According to r²SCAN+U, NiMgSiO$_{4}$ (No. 62) has an incompressibility of 149 GPa. According to HSE06 hybrid DFT, ZrGd$_{2}$O$_{5}$ (No. 62) has a computed E$_{g}$ of 4.56 eV. At the HSE06 hybrid DFT level, GaSr$_{6}$N$_{5}$ (No. 193) shows an average volume per atom of 20.8 Å3/atom. When GaSr6N5 (P63/mcm) is measured, the volume is 20.85 Å³/atom (173 K, diffraction). According to r2SCAN meta-GGA, W$_{4}$TiZr (No. 216) has a density of 13.55 g/cm³, a decomposition energy (negative if stable) of 65 meV atom⁻¹, a cohesive energy of 7.08 eV per atom and a D(E$_{F}$) of 0.38 per eV per atom. At the the study of doping limits (r²SCAN+rVV10, against HSE06's band edges) level, AgCd2InS4 (Cm) shows an n-type dopability limit below the conduction-band minimum (CBM) of 0.28 eV and a p-type doping limit relative to the valence band maximum of 0.43 eV. At the derived from HSE06, and from the study of a defect (r²SCAN, against HSE06's band edges, with one trapped carrier's self-interaction removed) level, Li incorporated on the Mg sublattice in wurtzite-derived Mg$_{2}$PN$_{3}$ shows an energy separation between the dopant's acceptor level and the closer band edge of 0.63 eV. At the GW (G0W0@r²SCAN) level, 4H-SiC (No. 186) (start: r²SCAN) shows a computed E$_{g}$ of 3.47 eV. When it is measured, the band gap is 3.27 eV (4H). At the RPBE level, Ag$_{2}$PtS (No. 63) (remark: on (110)) shows an areal double-layer capacitance C$_{dl}$ from DFT-RPBE of 13.1 μF/cm² and a potential of zero charge (RPBE) of -0.69 V.